| formula | symmetry | system | theory | remark | result | observed |
|---|---|---|---|---|---|---|
| HgMgSe2 | P2_1/m | - | GW (G₀W₀@r²SCAN) | - | calculated width of the largest electronic gap close to E_F 1.292 eV; calculated HOMO-LUMO gap 1.292 eV | - |
| ZrSc3Sb2 | P-4m2 | neutral antisite Sc on the Zr sublattice (Sc_Zr), simulation box of 24 atoms | r²SCAN | - | average outward relaxation of the first-neighbor shell around the defect 0.005 angstrom; maximum atomic displacement in the host lattice 0.020 angstrom | - |
| Au8Ag | I4/mmm | - | LDA | - | density of states within about 0.2 eV of the Fermi energy 0.277 states/eV per atom | - |
| PbCdK2O4 | P2/m | neutral missing Pb atom (V_Pb), 32-site supercell, all Δμ = 0 relative to the elemental phases | PBEsol | - | formation energy E_f 7.68 eV | - |
| BaGd2PdO5 | P4/mbm | - | SevenNet-0+D3(BJ) (machine-learned potential) | - | atomic volume 14.4 Å^3/atom | volume 14.25 Å³/atom (diffraction) |
| tetragonal SiS2 | I-42d | substitutional Mn impurity at the Si site (Mn_Si), site fraction 1/8 | CAM-B3LYP | doubtful | calculated width of the largest electronic gap close to E_F 1.702 eV | - |
| Tl4SrBaO4 | P2/m | - | r²SCAN+D3(BJ) | - | electron band mass 0.32 m0 | - |
| CuBaSe2 | - | (001)-oriented film, with a thickness of about 9 Å, orientation given in the ordered crystal's own axes | HISS | - | calculated E_g 0.00 eV | - |
| L12 Ir3Hf | - | - | HSE06 | doubtful | density of states within about 0.4 eV of the Fermi energy 0.500 states/eV per atom | - |
| GdB4 | P4/mbm | - | PBEsol | - | density of states within about 0.4 eV of the Fermi energy 0.174 states/eV per atom; spin polarization around the Fermi energy -31.60 %; maximum site-projected spin moment 6.888 μB | ordered moment 7.14 μB (for Gd, give or take 0.17, at 2.2 K, by spherical neutron polarimetry, on a single crystal) |
| Ta5CN4 | P-6m2 | - | N12 | - | bulk modulus 359 GPa | - |
| CuNiCo2 | P3m1 | - | PBEsol | - | lowest ω_opt(Γ) (< 0 if imaginary) 95.33 1/cm | - |
| Bi2AuMg6 | P-62m | neutral antisite Au on the Bi sublattice (Au_Bi), 27-site supercell, all Δμ = 0 relative to the elemental phases | mBEEF | doubtful: it includes the strain energy of another functional's geometry | formation energy E_f -0.58 eV | - |
| SrB6(110) | Pm-3m | 11.8 Å thick | PBEsol+D3(BJ) | - | vacuum work function 4.83 eV | SrB6 (Pm-3m): work function 2.67 eV (thermionic emission) |
| InRh7 | Fm-3m | neutral missing In atom (V_In), In-rich environment, 32 atoms per supercell | BLYP | doubtful: it includes the strain energy of another functional's geometry | formation energy E_f 0.21 eV | - |
| Ag2RhMg3(10-10) | P-3m1 | 7.8 Å thick | HISS | doubtful | density of states within about 0.2 eV of the Fermi energy 0.286 states/eV per atom | - |
| Nb3TiC2As2 | P3m1 | substitutional Ag impurity at the Ti site (Ag_Ti), site fraction 1/4 | r²SCAN+rVV10 | - | density of states within about 0.4 eV of the Fermi energy 0.311 states/eV per atom | - |
| RbH4VO2F4 | C2/c | neutral missing O atom (Va_O), simulation box of 24 atoms | r²SCAN | - | average outward relaxation of the first-neighbor shell around the defect -0.583 angstrom; maximum atomic displacement in the host lattice 0.678 angstrom | - |
| Bi4STe5 | P1 | substitutional Ge impurity at the Bi site (Ge_Bi) (site 4 of 4), site fraction 1/12 | LDA | doubtful: it includes the strain energy of another functional's geometry | ΔE_sub 0.53 eV | - |
| GaMn3N | R-3m | substitutional O impurity at the N site (O_N), site fraction 1/7 | r²SCAN | - | density of states within about 0.4 eV of the Fermi energy 0.572 states/eV per atom; spin polarization around the Fermi energy -30.11 %; total spin moment m_s of the cell 75.63 μB; maximum site-projected spin moment 3.478 μB | - |
| Nb(111) | Fd-3m | 15.4 Å thick | WC | doubtful | density of states within about 0.2 eV of the Fermi energy 0.954 states/eV per atom | - |
| NiCoSi2(010) | Pmc2_1 | 5.8 Å thick | r²SCAN+rVV10 | - | vacuum work function 4.36 eV | - |
| Fe3Mn(100) | I4/mmm | 6.9 Å thick | BEEF-vdW | doubtful | vacuum work function 4.78 eV | - |
| CoCr3Nb2 | R-3m | substitutional Cu impurity at the Co site (Cu_Co), site fraction 1/4 | GAM | doubtful: it includes the strain energy of another functional's geometry | ΔE_sub 0.45 eV | - |
| Fe4S2TeSe | P4mm | - | r²SCAN+D3(BJ) | - | atomic volume 17.9 Å^3/atom | - |
| V5Se4 | I4/m | Si substituting for V (12-fold site), 10% Si | HSE12 | - | density of states within about 0.4 eV of the Fermi energy 0.157 states/eV per atom | - |
| Al4Cu4La3 | I-42m | substitutional Ni impurity at the Cu site (Ni_Cu), site fraction 1/12 | HSE06 | - | density of states within about 0.4 eV of the Fermi energy 0.470 states/eV per atom | - |
| AlGaSeS | P-3m1 | free-standing 2D crystal, 1-layer-thick film | HISS | doubtful | electron affinity χ 3.32 eV | - |
| Sn2Ir | Fm-3m | substitutional Mn impurity at the Sn site (Mn_Sn), site fraction 1/16 | PBEsol | - | density of states within about 0.4 eV of the Fermi energy 0.470 states/eV per atom; spin polarization around the Fermi energy 3.66 %; total spin moment m_s of the cell 3.336 μB; maximum site-projected spin moment 3.679 μB | - |
| C14 Cr2Ti(10-10) | P6_3/mmc | 12.5 Å thick | HSE06 | - | calculated E_g 0.00 eV | - |
| Hf5IrGa2 | Fmmm | neutral Ir vacancy, 32-atom cell, from the pure elements | PET-OMat-S (machine-learned potential) | - | formation energy E_f 3.88 eV | - |
| Cd5S2Se3 | Cm | neutral missing S atom (V_S) (site 2 of 2), simulation box of 30 atoms | r²SCAN | - | calculated width of the largest electronic gap close to E_F 1.270 eV; calculated HOMO-LUMO gap 1.270 eV | - |